Computed values

## Sr2TeO in P4/mmm
GGA-PBE results
cell volume per atom: 29.8 Å3/atom

## Cs2PbCl6 in Fm-3m, ε_biax = -1.2% in the (001) plane
GGA-PBEsol results
cell volume per atom: 31.0 Å3/atom
experiment: unstrained Cs2PbCl6 (Fm-3m): volume 31.39 Å³/atom (diffraction)

## Zn3HgSe4 in P-43m
GGA-PBE results
cell volume per atom: 25.2 Å3/atom

## rock-salt CaS in Fm-3m
PET-OMat-S (machine-learned potential) results
cell volume per atom: 23.4 Å3/atom
experiment: volume 23.03 Å³/atom (diffraction)

## Zn3CdO4 in Pm-3m
PET-OMAD-S (machine-learned potential) results
cell volume per atom: 10.7 Å3/atom

## zinc-blende ZnS in F-43m, -0.75% uniaxial strain along [111]
GGA-PBE results
cell volume per atom: 20.1 Å3/atom
experiment: unstrained ZnS (F-43m): volume 20.51 Å³/atom (diffraction)

## Ti2O3 in P-3m1
GGA-PBEsol results
cell volume per atom: 10.9 Å3/atom
experiment: Ti2O3 (R-3c): volume 10.53 Å³/atom (diffraction)

## Hf2CB in R-3m
MACE-MPA-0 (machine-learned potential) results
cell volume per atom: 13.4 Å3/atom

## TaNbMo2 in Cmm2
GGA-PBEsol results
cell volume per atom: 16.4 Å3/atom

## BeZnS2 in R3m, +1.5% uniaxial strain parallel to [0001]
PET-MAD-S 1.6 (machine-learned potential) results
cell volume per atom: 17.1 Å3/atom

## HfZrV2N4 in P4/mmm
GGA-PBEsol results
cell volume per atom: 10.3 Å3/atom

## rock-salt ZrC in Fm-3m, -1.5% biaxial strain in the (001) plane
PET-OMAD-S (machine-learned potential) results
cell volume per atom: 12.4 Å3/atom
experiment: unstrained ZrC (Fm-3m): volume 12.98 Å³/atom (298 K, diffraction)

## Re3Ga in Pm-3n
r²SCAN+SOC results
cell volume per atom: 14.6 Å3/atom

## C15 HfZn2 in Fd-3m
RPBE results
cell volume per atom: 16.9 Å3/atom
experiment: volume 16.34 Å³/atom (diffraction)

## rock salt LaSb in Fm-3m
GGA-PBEsol results
cell volume per atom: 33.6 Å3/atom
experiment: volume 34.35 Å³/atom (diffraction)

## Ta2NbN3 in P-6
rVV10 results
cell volume per atom: 11.8 Å3/atom

## TlI in Fm-3m
GGA-PBE results
cell volume per atom: 45.2 Å3/atom
experiment: TlI (Pm-3m): volume 36.99 Å³/atom (diffraction)

## α-Pt2Si, under 7.5 GPa pressure
r²SCAN results
cell volume per atom: 15.0 Å3/atom
experiment: Pt2Si (I4/mmm) at ambient pressure: volume 15.49 Å³/atom (diffraction)

## SrPd in Cmcm
PET-OMAD-S (machine-learned potential) results
cell volume per atom: 26.2 Å3/atom

## GeSiC2 in R3m
optB88-vdW results
cell volume per atom: 12.0 Å3/atom

## cristobalite-like BPO4, ε_biax = +3% in the (100) plane
GGA-PBEsol results
cell volume per atom: 11.3 Å3/atom
experiment: unstrained BPO4 (I-4): volume 10.38 Å³/atom (diffraction)

## rock-salt SnTe in Fm-3m
GGA-PBEsol results
cell volume per atom: 30.9 Å3/atom
experiment: volume 31.45 Å³/atom (diffraction)

## GeSi3 in P-4m2
GFN1-xTB (tight binding) results
cell volume per atom: 22.6 Å3/atom

## Nb2AlC MAX phase in P63/mmc, under 2 GPa pressure
GGA-PBE results
cell volume per atom: 14.5 Å3/atom